Simulation summary

formula  symmetry  case  functional  remark  result  expt.
Mn-Cu-Sn compound MnCu14Sn  P4/mmm, tetragonal  -  SevenNet-l3i5 (machine-learned potential)  -  shear modulus (Hill average) 35.13 GPa; Young's modulus (Hill average) 97.17 GPa; elastic constant C11 201.1 GPa; elastic constant C12 92.14 GPa; elastic constant C13 124.9 GPa; elastic constant C33 159.0 GPa  -
B2 PdAl  -  +0.5% uniaxial strain along [111]  rMS-RPBEl  -  volume 14.3 Å³ per atom  -
SrTeF6  C2/m  -  HSE12  -  theoretical smallest direct gap 6.062 eV  -
manganese hafnium tungsten oxide (Mn2HfWO8)  Cmmm, orthorhombic  -  DFT-PBEsol  -  formation energy -2.30 eV per atom  -
CoPd3  Pmmn  spins up-down-up-down  r²SCAN-L  -  net magnetic moment 0.00 μB per atom  CoPd3 (alloy, Fm-3m): saturation moment per atom 0.85 μB (magnetic induction)
iridium telluride (Ir3Te2)  R32, rhombohedral  -  HSEsol  -  density of states within about 0.2 eV of the Fermi level 0.460 states/eV per atom  -
Cr-Mn-Pt compound CrMnPt6  P4/mmm, tetragonal  -2% biaxial strain in the (110) plane  SevenNet-0 (machine-learned potential)  -  energy relative to the unstrained cell 7.729 meV/atom; mean in-plane stress, positive in tension -3.812 GPa  -
Cu4Ag5  I4/mmm  -  SevenNet-0 (machine-learned potential)  -  elastic constant C44 34.88 GPa; Poisson's ratio (Hill average) 0.389; longitudinal speed of sound in a polycrystal 3.767 km/s; transverse speed of sound in a polycrystal 1.608 km/s; elastic Debye temperature 217.8 K  -
titanium nitride (TiN)  P-6m2, hexagonal  -  DFT-PBEsol  -  net magnetic moment 0.21 μB per atom  -
Mg2Cd8S6TeSe3  Pm, monoclinic  at 4 GPa  DFT-r2SCAN  -  hole mass (harmonic mean over directions) 0.522 m_e  -
Hf2TiSSe5  P3m1, trigonal  +0.5% biaxial strain in the (0001) plane  rev-vdW-DF2  -  density of states within about 0.2 eV of the Fermi level 0.139 states/eV per atom; energy relative to the unstrained cell 0.409 meV/atom; mean in-plane stress, positive in tension 0.665 GPa  -
InSiO3  P-31m  -3% uniaxial strain along [1-100]  WC  -  theoretical band gap 1.92 eV  -
Cd2OTe  I-42d, tetragonal  -0.75% biaxial strain in the (100) plane  DFT-r2SCAN  -  volume 23.9 Å³ per atom  -
Ni-Zn compound Ni3Zn  I4/mmm, tetragonal  -  DFT-PBEsol  -  lattice constant a 3.538 Å; lattice constant c 13.94 Å; density 9.195 g/cm³; mean distance to the nearest neighbour 2.478 Å  -
Zr4GaSiC2  P-6m2, hexagonal  -  PET-OMat-S (machine-learned potential)  -  volume 16.7 Å³ per atom  -
SrCu2GeSe4  I-42m  -  PBEsol+D3  doubtful: the gap is so narrow that the bands may be crossed or inverted  theoretical band gap 0.07 eV  -